Simulation summary

crystal; symmetry; system; theory; remark; result; measured
Zr3Si3N8; P-6; -; MACE-MPA-0+D3(BJ) (machine-learned potential); without LO-TO splitting; highest phonon wavenumber at q = 0 (without LO–TO splitting) 816 1/cm; -
lead scandium tantalum oxide; #25; -; rVV10; doubtful; mh* (harmonic average over directions) 0.593 m_e; -
S2Se4Sn3; #164; P-3m1 order with 17% unlike pairs; r²SCAN+D3(BJ); -; "ρ_calc 5.399 g cm⁻³; mean distance to the closest neighbouring atom 2.655 Å; unit cell dimension a 3.771 Å; lattice parameter c 18.38 Å"; -
SnGe3Se4; Pm; +1.5% uniaxial strain along [010]; GW (G0W0 from PBE); -; theoretical lowest direct bandgap 1.030 eV; -
LiAsBr4; R-3m; -; vdW-DF-C09; -; softest optical mode frequency at q = 0 (negative if unstable) -54.12 1/cm; -
CoMo4Ru; #166; at 6 GPa; DFT-LDA; -; density of states within about 0.2 eV of the Fermi energy 1.271 states/eV per atom; -
BaPbSn2Se6; P4/mmm; -; DFT-LDA; -; density of states within about 0.2 eV of the Fermi energy 0.424 states/eV per atom; -
Ba3O9TaTi2; #123; -4.5% uniaxial strain along [100]; revPBE; -; theoretical band gap 0.00 eV; -
Ge2Sc2Te5; P-3m1; -2.4% biaxial strain in the (0001) plane; rVV10; -; relative change in the (0001) interplanar spacing 1.781 %; -
Ge3Si; #156; -2.25% biaxial strain in the (0001) plane, other dimensions held; DFT (PBEsol); -; mean biaxial stress (tension positive) -4.950 GPa; -
AgAsS2; #166; -; DFT (PBE); -; enthalpy of formation -0.03 eV/atom; -
GaMg14Zn; #38; -; PET-OMat-S (machine-learned potential); -; enthalpy of formation -0.02 eV/atom; -
MoN2Nb; #164; +1.5% shear strain between [1-100] and [0001]; DFT (PBEsol); -; "mean distance to the closest neighbouring atom 2.168 Å; minimum first-shell distance around Nb 2.190 Å; d_max from Nb to its first coordination shell 2.215 Å"; -
BiLi2O6P; #146; -; PET-OMAD-S+D3(BJ) (machine-learned potential); -; K0 84 GPa; -
Se3TeVW; -; 2D sheet; DFT-LDA; -; total magnetic moment per atom 0.00 μB per atom; -
BiNa2O6Ta; #225; at 12 GPa; r2SCAN meta-GGA; -; theoretical lowest direct bandgap 2.236 eV; -
IrRu; #187; -; DFT (PBEsol); doubtful; density of states within about 0.2 eV of the Fermi energy 0.914 states/eV per atom; -
germanium(II) sulfide; #216; -; DFT-LDA; -; V/N 25.9 Å^3/atom; GeS (Pnma): volume = 20.54 Å³/atom (diffraction)
TiTaNbN3; C2/m; -; r2SCAN meta-GGA; -; V/N 10.3 Å^3/atom; -
CoPt2Rh; #12; -; DFT (PBE); doubtful: it includes the strain energy of another functional's geometry; enthalpy of formation 0.01 eV/atom; -
Ag4Co3FeO8; #166; -; PBE+U; -; "unit cell dimension a 5.817 Å; lattice parameter c 17.99 Å"; -
HfPtTe4; P2/m; at 2 GPa; r²SCAN+D3(BJ); -; density of states within about 0.2 eV of the Fermi energy 0.309 states/eV per atom; -
GaInO6Y2; #187; on the lattice of Sc2InGaO6; SevenNet-0 (machine-learned potential); -; softest optical mode frequency at q = 0 (negative if unstable) -30.22 1/cm; -
LaAg2; Imma; +2% biaxial strain in the (010) plane; DFT (PBEsol); -; "d_max from La to its first coordination shell 3.519 Å; relative change in the (010) interplanar spacing -2.878 %"; -